fluorite-type PtSn2 [Fm-3m, #225], biaxially strained by +1.2% in the (110) plane / hybrid DFT (HSE06) / atomic volume: 22.8 Å3/atom; vs observed: unstrained PtSn2 (Fm-3m): volume = 22.19 Å³/atom (diffraction)
AsIn6NP4 [P3m1, #156] / LC-ωPBE / calculated band gap Eg: 4.22 eV
AlC3Ge2NSn [Pm, #6] / RPA@r²SCAN / formation energy: 0.07 eV/atom
ScGaF6 [R-3] / HSE06+BSE / exciton binding energy (lowest direct state): 2.709 eV / E_opt (first bright exciton): 6.859 eV / n(589 nm) with excitonic effects: 1.564
lanthanum ruthenium selenide (La2RuSe) [P4/mmm, #123] / hybrid DFT (HSE06) / calculated band gap Eg: 0.00 eV
magnesium zirconium germanide (MgZr2Ge) [P4/mmm, #123] / hybrid DFT (HSE06) (remark: without LO-TO splitting) / ω_max(Γ): 313 cm-1
AlSeSi [R-3m, #166] / rev-vdW-DF2 / B0: 36 GPa
calcium lead telluride (Ca4PbTe5) [I4/mmm, #139] / PET-OMAD-S (machine-learned potential) / lowest q = 0 optical phonon frequency ν_opt (minus sign if imaginary): 26.21 cm-1